InAlO3 in #161
functional: DFT (PBEsol)
remark: doubtful
hole mass (harmonic mean over directions): 2.702 m_e

InAl3N4 in #156, P = 5 GPa
functional: DFT (PBEsol)
volume: 11.3 Å³ per atom

Al2CS in #156, -2.4% equibiaxial strain in (11-20)
functional: SCAN
electron effective mass: 0.38 electron masses

Zn3Al2SnO8 in #8
functional: MACE-MPA-0 (machine-learned potential)
volume: 11.1 Å³ per atom

BaSrZr2O6 in P4/mmm, +0.8% uniaxial strain along [100]
functional: MACE-MPA-0 (machine-learned potential)
energy relative to the unstrained cell: 0.776 meV/atom
uniaxial stress, positive in tension: 2.036 GPa

VWO5 in #31, +2.4% equibiaxial strain in (001)
functional: LAK
largest spin moment on one atom: 0.965 μB

Heusler MgNi2In in #225, -1.5% equibiaxial strain in (001)
functional: r2SCAN meta-GGA
computed band gap: 0.00 eV

Mn2HgPb in #123
functional: DFT (PBEsol)
remark: not the ground state
density of states within about 0.2 eV of the Fermi level: 0.967 states/eV per atom
mean Fermi velocity: 3.224 10⁵ m/s
spin polarisation near the Fermi level: -59.24 %
largest spin moment on one atom: 3.776 μB

BeCd3S2Se2 in #156, +0.5% equibiaxial strain in (11-20)
functional: DFT (PBEsol)
strain normal to the (11-20) plane: -0.569 %

hexagonal Laves phase TiFe2
functional: DFT (PBEsol)
density of states within about 0.4 eV of the Fermi level: 1.308 states/eV per atom
spin polarisation near the Fermi level: -10.09 %
largest spin moment on one atom: 0.909 μB
measured: ordered moment = 1.4 μB (for Fe, the largest, on the 6h site, at 4 K)

Hf2TiNbN4 in #47, -1% equibiaxial strain in (100)
functional: PET-OMat-S (machine-learned potential)
energy relative to the unstrained cell: 3.255 meV/atom
mean in-plane stress, positive in tension: -4.815 GPa

Ir2Hg2O7 in Fd-3m
functional: MACE-MPA-0 (machine-learned potential)
lowest optical phonon at the zone centre (negative if imaginary): 70.12 cm⁻¹

MgVO2S in #123
functional: DFT (PBE)
density: 3.351 g/cm³
mean distance to the nearest neighbour: 2.136 Å
lattice constant a: 3.693 Å
lattice constant c: 5.061 Å
mean distance from the Mg site to its 4 nearest neighbours: 2.611 Å

W2Mo in #139
functional: r2SCAN meta-GGA
density of states within about 0.2 eV of the Fermi level: 0.459 states/eV per atom
mean Fermi velocity: 7.856 10⁵ m/s

Ga4P3As in #38
functional: GFN1-xTB (tight binding)
volume: 22.8 Å³ per atom

PbSi7C8 in #156
functional: MACE-MPA-0 (machine-learned potential)
formation energy: 0.01 eV per atom

PbSnO2, 2D sheet, +2% in-plane biaxial strain
functional: DFT (PBE)
energy relative to the unstrained cell: 4.868 meV/atom
mean in-plane stress, positive in tension: 1.108 N/m

HfW2TiO8 in #47, -0.8% equibiaxial strain in (010)
functional: r2SCAN meta-GGA
lattice constant a: 2.935 Å
lattice constant b: 6.728 Å
lattice constant c: 6.860 Å
density: 8.851 g/cm³
mean distance to the nearest neighbour: 1.997 Å
shortest distance from O to its first shell of neighbours: 1.971 Å

CoAl2 in #164, ferromagnetic
functional: DFT-LDA
elastic constant C13: 64.04 GPa
elastic constant C33: 301.6 GPa
elastic constant C44: 53.11 GPa
largest spin moment on one atom: 0.250 μB
Poisson's ratio (Hill average): 0.289
longitudinal speed of sound in a polycrystal: 6.637 km/s

Al2Ga2P2AsSb in #8, -1.5% equibiaxial strain in (100)
functional: GFN1-xTB (tight binding)
energy relative to the unstrained cell: 4.701 meV/atom
mean in-plane stress, positive in tension: -2.224 GPa

GeMoCSn in #160
functional: rev-vdW-DF2
density of states within about 0.2 eV of the Fermi level: 0.905 states/eV per atom
mean Fermi velocity: 3.838 10⁵ m/s

Ga2SeS in #156
functional: PBE+D3(BJ)
formation energy: -0.64 eV per atom

perovskite KZnF3
functional: HSE06@PBE
computed band gap: 6.32 eV

TaW3Si8 in #12, +3% axial strain along [100] at fixed cross-section
functional: DFT-LDA
density of states within about 0.4 eV of the Fermi level: 0.230 states/eV per atom

Ti2NbRu4Al in #166
functional: DFT (PBE)
density of states within about 0.2 eV of the Fermi level: 0.183 states/eV per atom

CuP2 in #14, uniaxially strained by +0.8% along [010]
functional: HSE06+D3(BJ)
computed smallest direct gap: 1.523 eV

CoPt3GeSi3 in #6
functional: revPBE
density of states within about 0.2 eV of the Fermi level: 0.302 states/eV per atom

CoAg2Cu5 in P3m1
functional: DFT-LDA
magnetic moment: 0.21 μB per atom

NiPt in #166
functional: PW91
remark: doubtful: it includes the strain energy of another functional's geometry
formation energy: 0.01 eV per atom
measured: NiPt (P4/mmm): formation enthalpy = -19 kJ/mol (298 K, calorimetry)

fluorite PbF2
functional: DFT-LDA
volume: 16.3 Å³ per atom
measured: volume = 17.46 Å³/atom (diffraction)

Sr2ZrTiO6 in #87
functional: DFT (PBE)
volume: 13.2 Å³ per atom

Ti7NiSi8 in #8, +0.8% equibiaxial strain in (100)
functional: DFT (PBEsol)
density of states within about 0.4 eV of the Fermi level: 0.520 states/eV per atom
energy relative to the unstrained cell: 1.386 meV/atom
mean in-plane stress, positive in tension: 2.140 GPa